Simulation summary

Task: estimate the r²SCAN+rVV10 result for 2H-SnS2.
Answer: calculated lowest direct band-gap energy E_dir 2.153 eV
Experiment gives SnS2 (P-3m1) a smallest direct gap of 2.88 eV (CdI2 type, single crystal, forbidden direct transitions, optical absorption).

Task: estimate the PBEsol result for a neutral C vacancy in HfTaC2 (R-3m, rhombohedral) (28-atom host supercell).
Answer: density of states N(E) averaged over approximately EF ± 0.4 eV 0.254 states/eV per atom

Task: estimate the HSE06@PBE result for the (110) surface of CdTe (6.9 Å thick layer).
Answer: calculated band gap Eg 2.24 eV
In experiments on bulk CdTe (F-43m), the band gap is 1.45 eV (bulk).

Q: What does PBE give for MoGeSi (I4mm) (remark: doubtful: it includes the strain energy of another functional's geometry)?
A: The formation energy from the elements is -0.21 eV/atom.

Task: estimate the PBEsol result for the (010) surface of β-NaFeO2-type ZnGeN2 (6.5 Å thick layer).
Answer: VBM depth below vacuum 6.01 eV

Q: What does HSE06@PBE give for the (10-10) surface of 2H-GaP (13.4 Å thick layer)?
A: The calculated band gap Eg is 2.11 eV.
In the lab, GaP (P63mc) shows a band gap of 2.19 eV (nanostructure, film, 10 K, photoluminescence excitation).

Q: What does PBEsol give for a neutral Te vacancy in Pb4S2SeTe (P-1) (32-atom cell)?
A: The average displacement of first-nearest-neighbor atoms away from the defect site is -0.130 Å and the largest displacement magnitude among host-lattice atoms is 0.184 Å.

Task: estimate the LDA result for HfZrCl8 (P2, monoclinic) (remark: doubtful: it includes the strain energy of another functional's geometry).
Answer: formation energy from the elements -2.02 eV/atom

Task: estimate the PBEsol result for a neutral Hf vacancy in HfB2 (P-3m1, trigonal) (B-rich limit, 54-atom supercell).
Answer: energy of formation 2.41 eV

Task: estimate the PBE0@PBE result for the (100) surface of PbFCl-type SrFBr (6.3 Å thick layer).
Answer: calculated lowest direct band-gap energy E_dir 5.514 eV

Task: estimate the PBEsol result for the (111) surface of cuprite (Cu2O) (9.8 Å thick layer).
Answer: E_surf 0.92 J m-2

Task: estimate the r2SCAN result for Ta3NbW4 (Pmmm, orthorhombic).
Answer: formation energy from the elements -0.07 eV/atom

Q: What does PET-MAD-S 1.6 (machine-learned potential) give for the neutral W self-interstitial in WMoTe4 (P-3m1, trigonal) (36-atom cell, chemical potentials of the pure elements) (remark: doubtful: it includes the strain energy of another functional's geometry)?
A: The energy of formation is 2.93 eV.

Q: What does LAK give for the (100) surface of MgPbO2 (P4/nmm, tetragonal) (8.0 Å thick layer)?
A: The calculated lowest direct band-gap energy E_dir is 2.136 eV.

Task: estimate the PBE0@PBE result for PbCdS2O6 (Pm, monoclinic).
Answer: calculated band gap Eg 4.63 eV

Q: What does r2SCAN give for Ti2N2S (Cmc2_1, orthorhombic) (remark: doubtful)?
A: The reciprocal of the direction-averaged inverse hole effective mass is 1.461 m_e.